First-principles data

Q: What does r2SCAN0 give for AlNa₂H₅ (#123)?
A: The cell volume per atom is 12 Å3/atom.

Q: What does PBEsol give for RuCoGe2Si2 (R-3m)?
A: The cell volume per atom is 15 Å3/atom.

Q: What does CHGNet 0.3.0 (machine-learned potential) give for Au₃CuNi₂Pt₆Ir₄ (#1) (at 6 GPa)?
A: The cell volume per atom is 15 Å3/atom.

Task: estimate the r2SCAN+rVV10 result for MoTiW₂Te₈ (#156) (-1.6% uniaxial strain along [1-100]).
Answer: cell volume per atom 26 Å3/atom

Experimentally, unstrained Bi2S3 (Pnma) has a volume of 25.36 Å³/atom (diffraction).
Q: What does PBEsol give for Bi2S3 (Pccn) (+2.4% biaxial strain in the (001) plane)?
A: The cell volume per atom is 28 Å3/atom.

Task: estimate the MACE-MPA-0 (machine-learned potential) result for AuAg₃O₆ (#1).
Answer: cell volume per atom 14 Å3/atom

Task: estimate the PBEsol result for CoRh3Bi4P4 (P1).
Answer: cell volume per atom 19 Å3/atom

Task: estimate the PET-OMAD-S (machine-learned potential) result for InAl (#51).
Answer: cell volume per atom 21 Å3/atom

Q: What does r2SCAN give for CuK₅P₂ (#166)?
A: The cell volume per atom is 29 Å3/atom.

Q: What does r2SCAN give for BiZnEu (#194)?
A: The cell volume per atom is 27 Å3/atom.

Task: estimate the r2SCAN result for Pd₂Ti₅ (#139).
Answer: cell volume per atom 16 Å3/atom

Q: What does PET-OMat-S (machine-learned potential) give for MnN (manganese mononitride) (#139) (-1% biaxial strain in the (100) plane)?
A: The cell volume per atom is 8 Å3/atom.

Task: estimate the MACE-MPA-0 (machine-learned potential) result for Ga2Al6N6AsP (Cm) (+3% uniaxial strain along [100]).
Answer: cell volume per atom 13 Å3/atom

Task: estimate the HSE06 result for PbAgNaSe₂ (#13).
Answer: cell volume per atom 28 Å3/atom

As measured, YTaO4 (P2/c) has a volume of 12.21 Å³/atom (diffraction).
Task: estimate the optPBE-vdW result for YTaO4 (Cmc21).
Answer: cell volume per atom 13 Å3/atom

Task: estimate the rev-vdW-DF2 result for NiPS₃ (nickel phosphorus trisulfide) (#12).
Answer: cell volume per atom 18 Å3/atom

Q: What does r2SCAN give for KLaHf2O6 (Amm2) (started as Amm2)?
A: The cell volume per atom is 14 Å3/atom.

Task: estimate the r2SCAN result for RuNiF₆ (#149).
Answer: cell volume per atom 12 Å3/atom

Task: estimate the LDA result for SnReS2Se2 (P-3m1).
Answer: cell volume per atom 20 Å3/atom

Q: What does r2SCAN give for Ti₇ZrN₄ (#38)?
A: The cell volume per atom is 13 Å3/atom.

Task: estimate the N12 result for PbPd₆Sb (#123).
Answer: cell volume per atom 16 Å3/atom

Experimentally, unstrained CoB (Pnma) has a volume of 7.86 Å³/atom (diffraction).
Q: What does PET-MAD-S 1.6 (machine-learned potential) give for CoB (cobalt monoboride) (#62) (+1.5% biaxial strain in the (100) plane)?
A: The cell volume per atom is 8 Å3/atom.

Q: What does r2SCAN give for TaNbW2C3 (R3m)?
A: The cell volume per atom is 12 Å3/atom.

Task: estimate the r2SCAN result for BaIrGa2 (P63/mmc).
Answer: cell volume per atom 24 Å3/atom

Q: What does r2SCAN-L give for PdNi2Au2In (P3m1)?
A: The cell volume per atom is 16 Å3/atom.

Task: estimate the SevenNet-0 (machine-learned potential) result for Zn₂CdMg₂S₅ (#119).
Answer: cell volume per atom 22 Å3/atom

Task: estimate the r2SCAN+D3(BJ) result for fcc argon.
Answer: cell volume per atom 37 Å3/atom

Task: estimate the MACE-MPA-0 (machine-learned potential) result for CuAuSO (#160).
Answer: cell volume per atom 18 Å3/atom

Q: What does MS-PBEl give for SrRh4P3 (P4/mmm)?
A: The cell volume per atom is 17 Å3/atom.

Task: estimate the PET-OMat-S (machine-learned potential) result for Lu₂MgS₃ (#164).
Answer: cell volume per atom 19 Å3/atom

Q: What does r2SCAN give for InGa3NSb3 (P3m1)?
A: The cell volume per atom is 26 Å3/atom.

Q: What does r2SCAN give for Be₃Cd₃S₂Se₄ (#156)?
A: The cell volume per atom is 22 Å3/atom.